Computed values

Calculations on trigonal V₂ZrS₃Se₃ in No. 156 with rMS-RPBEl yield a density of states within about 0.2 eV of the Fermi level of 0.365 states/eV per atom, a spin polarisation near the Fermi level of 79.09 % and a largest spin moment on one atom of 1.344 μB.
Calculations on orthorhombic MgAgSr₂ in No. 38 with BEEF-vdW yield a density of states within about 0.2 eV of the Fermi level of 0.763 states/eV per atom and a mean Fermi velocity of 4.322 10⁵ m/s.
With r²SCAN, we obtain for tetragonal CuAuTi₄ in No. 123 (constrained to the Ti₄NiCu lattice) a density of states within about 0.2 eV of the Fermi level of 0.515 states/eV per atom, a Drude plasma energy (mean over directions) of 3.132 eV, a Drude plasma energy (in the basal plane) of 3.500 eV, a Drude plasma energy (along c) of 2.220 eV, a resistivity times mean free path, ρλ (mean over directions) of 18.18 10⁻¹⁶ Ω m² and a resistivity times mean free path, ρλ (in the basal plane) of 14.87 10⁻¹⁶ Ω m².
With revTPSS, we obtain for rock-salt HfC in No. 225 a density of states within about 0.2 eV of the Fermi level of 0.141 states/eV per atom.
With r²SCAN, we obtain for tetragonal AlZnMg in No. 107 a density of states within about 0.2 eV of the Fermi level of 0.294 states/eV per atom, a mean Fermi velocity of 12.41 10⁵ m/s, a Drude plasma energy (mean over directions) of 9.051 eV, a Drude plasma energy (in the basal plane) of 9.202 eV, a Drude plasma energy (along c) of 8.741 eV and a resistivity times mean free path, ρλ (mean over directions) of 8.278 10⁻¹⁶ Ω m².
Calculations on monoclinic NbCaBa₂O₆ in No. 12 (uniaxial [100] strain of -3%) with r²SCAN yield a density of states within about 0.2 eV of the Fermi level of 0.932 states/eV per atom, an energy relative to the unstrained cell of 6.549 meV/atom and a uniaxial stress, positive in tension of -4.561 GPa.
With MGGAC, we obtain for Au3Ag2 in C2/m (+2.4% biaxial strain in the (001) plane) a density of states within about 0.2 eV of the Fermi level of 0.249 states/eV per atom.
Calculations on tetragonal Bi₂Mn₂Ba in No. 139 (under 1.5 GPa) with GGA-PBEsol yield a density of states within about 0.2 eV of the Fermi level of 0.152 states/eV per atom and a largest spin moment on one atom of 3.752 μB. Measurements on Bi2Mn2Ba (ThCr2Si2-type, I4/mmm) at ambient pressure find an ordered moment of 3.83 μB (single crystal, for Mn, 4 K, single-crystal neutron diffraction).
Calculations on orthorhombic Pb₃HgS₃Se in No. 47 with r²SCAN yield a density of states within about 0.2 eV of the Fermi level of 0.064 states/eV per atom.
With DFT-LDA, we obtain for cubic AuTi₃N in No. 221 (biaxial ε∥ = +3%, (001) plane) a density of states within about 0.2 eV of the Fermi level of 1.075 states/eV per atom and a largest spin moment on one atom of 0.001 μB.
With DFT-LDA, we obtain for cubic ScGd₃O in No. 221 (remark: not the ground state) a density of states within about 0.2 eV of the Fermi level of 1.098 states/eV per atom, a spin polarisation near the Fermi level of -29.73 % and a largest spin moment on one atom of 6.935 μB.
With r²SCAN, we obtain for rhombohedral Nb₃WC₃ in No. 160 a density of states within about 0.2 eV of the Fermi level of 0.355 states/eV per atom.
With DFT-LDA, we obtain for tetragonal Al₃CoPt₂ in No. 123 (uniaxially strained by +1.5% along [110], zero transverse strain) a density of states within about 0.2 eV of the Fermi level of 0.582 states/eV per atom.
With HSE03, we obtain for tetragonal GaCo₂Y₃ in No. 123 (constrained to the Sc₃Co₂Ga lattice) a density of states within about 0.2 eV of the Fermi level of 0.421 states/eV per atom.
With AM05, we obtain for tetragonal Ga₂CuLaIn in No. 119 a density of states within about 0.2 eV of the Fermi level of 0.265 states/eV per atom.
Calculations on LaMnFePb2 in I-4m2 with PBEsol+SOC (remark: not the ground state) yield a density of states within about 0.2 eV of the Fermi level of 1.033 states/eV per atom, a largest spin moment on one atom of 3.598 μB and a largest orbital moment on one atom, in size of 0.166 μB.